{"compound": "diamond-cubic Ge(001)", "space_group": "Fd-3m", "system": "H-terminated 7.1 Å slab", "method": "PBEsol", "electron affinity (EA) [eV]": 3.5}
{"compound": "ordered BiSbSe1.5Te1.5", "system": "neutral missing Te atom (next to 3 Bi) in a sheet, 20 atoms per supercell", "method": "HSE06@PBE", "remark": "doubtful", "electron affinity (EA) [eV]": 4.5}
{"compound": "InGaAlSb3(010)", "space_group": "Cm", "system": "13.3 Å thick film", "method": "PBEsol", "electron affinity (EA) [eV]": 4.0}
{"compound": "ordered Sn0.5Ge0.5Se", "space_group": "P21/m", "system": "2D form, 2-layer-thick film", "method": "PBE0@PBE", "electron affinity (EA) [eV]": 3.6}
{"compound": "Ga2AlAs3(010)", "space_group": "Imm2", "system": "6.0 Å thick film", "method": "HSE06@PBE", "electron affinity (EA) [eV]": 4.7}
{"compound": "YScAlN3(11-20)", "space_group": "P3m1", "system": "9.5 Å thick film", "method": "r2SCAN", "electron affinity (EA) [eV]": 1.9}
{"compound": "KAlMo2O8(10-10)", "space_group": "P-3m1", "system": "9.7 Å thick film", "method": "r2SCAN", "electron affinity (EA) [eV]": 5.8}
{"compound": "InTe", "space_group": "P63/mmc", "system": "2D form, number of layers: 1", "method": "PW91", "electron affinity (EA) [eV]": 3.9}
{"compound": "wurtzite GaN(10-10)", "system": "5.5 Å thick film", "lab value": "electron affinity 4.06 eV ((10-10) face, scanning tunnelling spectroscopy in vacuum)", "method": "PBE", "electron affinity (EA) [eV]": 4.2}
{"compound": "ZnCl2", "space_group": "R-3m", "system": "2D form, 3-layer-thick film", "method": "HSE06@PBE", "electron affinity (EA) [eV]": 3.1}
{"compound": "ferroelectric orthorhombic ZrO2(100)", "system": "5.3 Å thick film", "lab value": "ZrO2 (phase not stated): electron affinity 2.07 eV", "method": "PBE0@PBE", "electron affinity (EA) [eV]": 2.5}
{"compound": "MoSeTe", "space_group": "Pnma", "system": "sheet, 3 layers", "method": "LDA", "electron affinity (EA) [eV]": 4.2}
{"compound": "ordered In0.5Ga0.5S(100)", "space_group": "Pmn21", "system": "5.7 Å thick film", "method": "WC", "electron affinity (EA) [eV]": 4.7}
{"compound": "B1 LiF(001)", "system": "5.9 Å thick film", "lab value": "LiF (Fm-3m): electron affinity 1 eV (nanostructure, 15 nm nanocrystalline film on Si(001), not epitaxial, (e)", "method": "PBE", "electron affinity (EA) [eV]": 0.8}
{"compound": "InTaO4", "system": "(001) film, about 8 Å thick, with Se for the outermost O", "method": "PBE", "electron affinity (EA) [eV]": 5.4}
{"compound": "orthorhombic GeS", "system": "2D form, 2-layer-thick film", "lab value": "GeS (Pnma): electron affinity 4.11 eV (photoemission ionisation energy minus band gap)", "method": "LDA", "electron affinity (EA) [eV]": 3.8}
{"compound": "tetragonal PtS(101)", "system": "12.1 Å thick film", "method": "HSE06@PBE", "electron affinity (EA) [eV]": 4.8}
{"compound": "wurtzite InN(11-20)", "space_group": "P63mc", "system": "3.5 Å thick film", "lab value": "InN (P63mc): electron affinity 5.8 eV (approximate value)", "method": "vdW-DF-cx", "electron affinity (EA) [eV]": 4.1}
{"compound": "BP", "system": "(110)-oriented slab, thickness t ≈ 11 Å", "method": "vdW-DF-C09", "electron affinity (EA) [eV]": 5.3}
{"compound": "MgS2(11-20)", "space_group": "R-3m", "system": "5.9 Å thick film", "method": "rVV10", "electron affinity (EA) [eV]": 3.9}
{"compound": "HfO2(100)", "space_group": "Pca21", "system": "5.3 Å thick film", "lab value": "HfO2 (phase not stated): electron affinity 2.7 eV", "method": "HSE06@PBE", "electron affinity (EA) [eV]": 2.6}
{"compound": "HgSO4", "system": "substitutional Ga on the Hg site in a sheet, 1 in every 4 substituted", "method": "MS2", "remark": "doubtful", "electron affinity (EA) [eV]": 5.9}
{"compound": "Ge2PBr", "system": "2D form, in-plane strain ε_xx = ε_yy = +2%", "method": "HSE06@PBE", "electron affinity (EA) [eV]": 4.2}
{"compound": "Si3GeSn2(11-20)", "space_group": "P3m1", "system": "H-terminated 6.3 Å slab", "method": "HSE06", "electron affinity (EA) [eV]": 3.1}